Simulation summary

## Zn3CdMg2S6 [P3m1]
BLYP results
computed minimum direct energy gap: 1.813 eV

## InAl4Sb5 [I-4m2], -2.4% biaxial strain in the (001) plane
r²SCAN results
strain perpendicular to the (001) plane: 2.289 %

## AlB2P2As [I-4m2], (100) biaxial strain, ε = -1.5%
PET-OMat-S (machine-learned potential) results
E_strained − E_unstrained: 6.224 meV atom⁻¹
⟨σ∥⟩ (tension positive): -4.352 GPa

## CaWO4 [I41/a], +2% uniaxial strain along [001]
GGA-PBEsol results
total (electronic + ionic) dielectric constant: 11.4
experiment: unstrained CaWO4 (I41/a): static permittivity = 10.7 (powder, microwave permittivity measurement)

## LiO [C2/m], -2.4% uniaxial strain along [010]
GGA-PBEsol results
atomic volume: 8.7 Å³/atom
experiment: unstrained LiO (P63/mmc): volume = 8.47 Å³/atom (diffraction)

## SnMnTl2S4 [I-42m]
N12 results
maximum site-projected spin moment: 4.079 Bohr magnetons

## CdAg5Sr [I-4m2], same cell size and shape as SrAg5In
HSE results
N(E) within ~0.2 eV of EF: 0.381 states/eV per atom

## B19 PdTi
r2SCAN+rVV10 results
N(E) within ~0.2 eV of EF: 1.034 states/eV per atom
⟨vF⟩: 3.337 10⁵ m/s